First-principles data

| Crystal | Space group | Case | Method | Volume per atom [Å^3/atom] | experiment |
|---|---|---|---|---|---|
| A7 elemental antimony | - | +1% biaxial strain in the (11-20) plane | HSE06 | 31.6 | unstrained Sb (R-3m): volume 29.99 Å³/atom (78 K, diffraction) |
| monoclinic LaRuCo2 | C2/m | - | r²SCAN+rVV10 | 18.7 | - |
| wurtzite AlP | P63mc | -0.8% biaxial strain in the (0001) plane | AM05 | 20.2 | - |
| hexagonal Rb2Ag2SeTe | P-6m2 | -2% biaxial strain in the (10-10) plane | ωB97X | 32.0 | - |